Simulation summary

Formula; Space group; lab value; Theory; Remark; Result
PtCuAl2; #225; -; r2SCAN meta-GGA; -; "volumetric mass density 9.489 g/cm^3; mean NN distance 2.609 angstrom; unit-cell parameter a 6.026 angstrom; average of the 8 shortest interatomic distances from the Cu site 2.609 angstrom"
Cs2AuF; Cmcm; -; r2SCAN meta-GGA; -; "volumetric mass density 5.815 g/cm^3; mean NN distance 2.872 angstrom; unit-cell parameter a 4.670 angstrom; cell parameter along the b axis 25.11 angstrom; length of lattice vector c 4.693 angstrom; average of the 6 shortest interatomic distances from the F site 3.168 angstrom"
Au2CuPS4; #82; -; r2SCAN meta-GGA; -; "volumetric mass density 6.543 g/cm^3; mean NN distance 2.218 angstrom; unit-cell parameter a 5.538 angstrom; length of lattice vector c 10.21 angstrom; average of the 4 shortest interatomic distances from the Au site 2.513 angstrom"
Zr4Ti2O3; #12; -; r2SCAN meta-GGA; -; "volumetric mass density 6.323 g/cm^3; mean NN distance 2.227 angstrom; unit-cell parameter a 5.499 angstrom; cell parameter along the b axis 9.527 angstrom; length of lattice vector c 5.099 angstrom; interaxial angle β in the conventional cell 90.38 deg"
CaNb2Pt2; #139; -; r2SCAN meta-GGA; -; "volumetric mass density 9.873 g/cm^3; mean NN distance 2.755 angstrom; unit-cell parameter a 4.179 angstrom; length of lattice vector c 11.87 angstrom; average of the 4 shortest interatomic distances from the Nb site 2.673 angstrom"
RbKCdTe2; I-4m2; -; HSE06 hybrid DFT; -; "volumetric mass density 4.083 g/cm^3; mean NN distance 3.325 angstrom; unit-cell parameter a 5.035 angstrom; length of lattice vector c 15.79 angstrom; average of the 4 shortest interatomic distances from the K site 3.122 angstrom"
SrPbCd2O2S2; #156; -; r2SCAN+rVV10; -; "volumetric mass density 5.990 g/cm^3; mean NN distance 2.309 angstrom; unit-cell parameter a 3.982 angstrom; length of lattice vector c 12.43 angstrom; avg. 1NN shell distance (Cd site) 2.129 angstrom"
tantalum trialuminide (TaAl3); #221; TaAl3 (I4/mmm): density 7.02 g/cm³ (298 K); r2SCAN meta-GGA; -; "volumetric mass density 6.946 g/cm^3; mean NN distance 2.808 angstrom; unit-cell parameter a 3.971 angstrom; average of the 12 shortest interatomic distances from the Ta site 2.808 angstrom"
Pb6HgSTe6; R3m; -; HSE06 hybrid DFT; -; "volumetric mass density 8.217 g/cm^3; mean NN distance 3.158 angstrom; unit-cell parameter a 4.513 angstrom; length of lattice vector c 77.03 angstrom; average of the 6 shortest interatomic distances from the Hg site 3.086 angstrom"
NbRhCo3Ni; R3m; -; r2SCAN meta-GGA; -; "volumetric mass density 9.709 g/cm^3; mean NN distance 2.462 angstrom; unit-cell parameter a 4.643 angstrom; length of lattice vector c 11.85 angstrom; average distance d_avg from Ni to the 6 nearest atoms 2.387 angstrom; average distance d_avg from Co to the 6 nearest atoms 2.344 angstrom"
strontium hexafluorosilicate (SrSiF6); #225; -; r2SCAN meta-GGA; -; "volumetric mass density 2.769 g/cm^3; mean NN distance 1.781 angstrom; unit-cell parameter a 8.198 angstrom; average of the 6 shortest interatomic distances from the Sr site 2.407 angstrom"
Ir3Co; Pm-3m; -; r2SCAN meta-GGA; doubtful: a missing or small moment may come from starting with too little spin, or none; "volumetric mass density 19.86 g/cm^3; mean NN distance 2.659 angstrom; unit-cell parameter a 3.760 angstrom; average of the 12 shortest interatomic distances from the Co site 2.659 angstrom"
Re2S2SeTe; #156; -; r2SCAN+rVV10; -; "volumetric mass density 9.149 g/cm^3; mean NN distance 2.470 angstrom; unit-cell parameter a 3.184 angstrom; length of lattice vector c 13.30 angstrom; avg. 1NN shell distance (Re site) 2.432 angstrom"
KNa2H3F6; #12; -; r2SCAN meta-GGA; -; "volumetric mass density 2.133 g/cm^3; mean NN distance 1.454 angstrom; unit-cell parameter a 6.267 angstrom; cell parameter along the b axis 10.86 angstrom; length of lattice vector c 5.095 angstrom; interaxial angle β in the conventional cell 114.8 deg"
CdPb5Se6; C2/m; -; DFT (PBEsol); -; "volumetric mass density 8.192 g/cm^3; mean NN distance 2.927 angstrom; unit-cell parameter a 7.392 angstrom; cell parameter along the b axis 12.75 angstrom; length of lattice vector c 7.404 angstrom; interaxial angle β in the conventional cell 109.5 deg"
MgAuP; P4/nmm; -; r2SCAN meta-GGA; -; "volumetric mass density 7.838 g/cm^3; mean NN distance 2.607 angstrom; unit-cell parameter a 4.069 angstrom; length of lattice vector c 6.455 angstrom; average of the 12 shortest interatomic distances from the Au site 2.841 angstrom"
lanthanum copper oxyselenide (LaCuOSe); #129; a = 4.066, c = 8.812 Å; HSE06 hybrid DFT; -; "volumetric mass density 6.766 g/cm^3; mean NN distance 2.447 angstrom; unit-cell parameter a 4.059 angstrom; length of lattice vector c 8.863 angstrom; average of the 4 shortest interatomic distances from the Se site 2.524 angstrom"
europium oxychloride (EuOCl); #166; EuOCl (P4/nmm): density 6.42 g/cm³; DFT (PBEsol); -; "volumetric mass density 5.469 g/cm^3; mean NN distance 2.469 angstrom; unit-cell parameter a 3.861 angstrom; average of the 10 shortest interatomic distances from the Cl site 3.352 angstrom"
W2Ti2GeSi7; P4mm; -; r2SCAN meta-GGA; -; "volumetric mass density 7.298 g/cm^3; mean NN distance 2.628 angstrom; unit-cell parameter a 3.211 angstrom; length of lattice vector c 16.17 angstrom; average of the 10 shortest interatomic distances from the Ti site 2.665 angstrom"
marcasite-type ruthenium diantimonide; #58; density 9.063 g/cm³ (loellingite, 298 K), a = 5.951, b = 6.674, c = 3.179 Å (diffraction, on the paper's own axes); r2SCAN meta-GGA; -; "volumetric mass density 8.870 g/cm^3; mean NN distance 2.645 angstrom; unit-cell parameter a 5.980 angstrom; cell parameter along the b axis 6.715 angstrom; length of lattice vector c 3.213 angstrom; avg. 1NN shell distance (Sb site) 2.645 angstrom"
Rh4NiIrAl6; #139; -; r2SCAN meta-GGA; -; "volumetric mass density 8.732 g/cm^3; mean NN distance 2.564 angstrom; unit-cell parameter a 4.211 angstrom; length of lattice vector c 17.68 angstrom; average of the 8 shortest interatomic distances from the Ir site 2.551 angstrom"
Mn3MoS8; #166; -; r2SCAN+rVV10; -; "volumetric mass density 3.759 g/cm^3; mean NN distance 2.362 angstrom; unit-cell parameter a 6.793 angstrom; length of lattice vector c 17.15 angstrom; average distance d_avg from Mn to the 6 nearest atoms 2.357 angstrom; average distance d_avg from Mo to the 6 nearest atoms 2.420 angstrom"
vacancy-ordered double perovskite cesium hafnium bromide; #225; a = 10.91 Å (K2PtCl6 type); HSE06 hybrid DFT; -; "volumetric mass density 4.450 g/cm^3; mean NN distance 2.903 angstrom; unit-cell parameter a 11.13 angstrom; avg. 1NN shell distance (Br site) 2.608 angstrom"
K2MoCl4Br2; #139; -; r2SCAN meta-GGA; -; "volumetric mass density 3.050 g/cm^3; mean NN distance 2.662 angstrom; unit-cell parameter a 6.949 angstrom; length of lattice vector c 10.73 angstrom; average of the 12 shortest interatomic distances from the K site 3.584 angstrom"